DFT results

compound & symmetry & system & theory & calculated E$_g$ [eV] & experimental value \\
\hline
Ta$_2$BaLi$_2$O$_7$ & I4/mmm, tetragonal & uniaxial [110] strain of -1.5% & PBE0@PBE & 4.7 & - \\
Ga$_3$In$_5$N$_8$ & Cmm2, orthorhombic & - & HSE06@PBE & 1.1 & - \\
Ge4SSe3 & Pm & +2% uniaxial strain along [100] & PBEsol0 & 2.1 & GeS0.25Se0.75 (alloy, Pnma): band gap = 1.27 eV (nanostructure, diffuse reflectance) \\
normal spinel magnesium indate & - & - & HSEsol & 3.2 & - \\